Simulation summary

crystal	symmetry	case	method	result	observed
Ni3Li3TeO8	R-3m	-	PBE+U	maximum local spin moment 1.680 μ_B	-
Fe11CuO17	Cm	-	PBE+U	maximum local spin moment 4.260 μ_B	-
NiCsBF6	Imma	-	r2SCAN	maximum local spin moment 1.770 μ_B	-
CoSnO2	Pmmm	-	RPBE	maximum local spin moment 2.129 μ_B	-
rhodochrosite (MnCO3)	-	-	PBE	maximum local spin moment 4.495 μ_B	ordered moment 5 μB (calcite, for Mn)
Ni2V3Ba5O15	P-3m1	-	PBE+U	maximum local spin moment 1.720 μ_B	-
ilmenite SnCoO3	R-3	lattice parameters set to MnSnO3 values	PBEsol	maximum local spin moment 2.515 μ_B	-
Ni3MnLa11Ge6	Cm	-	PBE	maximum local spin moment 3.190 μ_B	-
Ni2SiO4	Fd-3m	spins ferromagnetic	LDA (VWN)	maximum local spin moment 1.558 μ_B	Ni2SiO4 (Pnma): ordered moment 2.03 μB (for Ni, 2 K, neutron powder diffraction)
Co3ZnF8	P2/m	-	r2SCAN	maximum local spin moment 2.705 μ_B	-
HgMnS2	P3m1	lattice parameters set to CdHgS2 values	r2SCAN	maximum local spin moment 4.339 μ_B	-
Mg4Co2O7	Cmc21	-	PBE+U	maximum local spin moment 2.880 μ_B	-
VCrTe4	P-6m2	-	rev-vdW-DF2	maximum local spin moment 0.820 μ_B	-
CsK2NiF5	P4/mbm	-	PBE+U	maximum local spin moment 1.780 μ_B	-
MnGaRbO4	Imm2	-	r2SCAN	maximum local spin moment 2.830 μ_B	-
VZrS4	P-3m1	-	PBE+D3(BJ)	maximum local spin moment 1.008 μ_B	-
β-H2NiO2	-	at 0.5 GPa	rSCAN	maximum local spin moment 1.659 μ_B	H2NiO2 (beta, brucite type, P-3m1) at ambient pressure: ordered moment 2 μB (powder, for Ni, neutron diffraction)
SnMnAg2S4	I-42m	-	LDA	maximum local spin moment 3.894 μ_B	-
InAu2PtGd3	Pnma	-	PBE+U	maximum local spin moment 6.970 μ_B	-
SnCoCu2S4	Fmm2	+1% strain applied along the [001] axis	PBEsol	maximum local spin moment 1.823 μ_B; E(ε) − E(0) 0.231 meV atom⁻¹; σ (uniaxial, tension positive) 0.508 GPa	-
Na2MnRhF7	Imma	-	PBE+U	maximum local spin moment 4.640 μ_B	-
SrCoNi4As3	Cmcm	-	PBE	maximum local spin moment 0.000 μ_B	-
MnRbSb	P4/nmm	-	PBE	maximum local spin moment 4.096 μ_B	ordered moment 4.22 μB (powder, for Mn, 9.9 K, neutron diffraction)
Mn2Cd4Se3Te3	Pm	under biaxial strain of -3.6% in the (001) plane	PBE	maximum local spin moment 4.289 μ_B; E(ε) − E(0) 19.07 meV atom⁻¹; mean in-plane stress σ∥ (positive = tensile) -2.711 GPa	-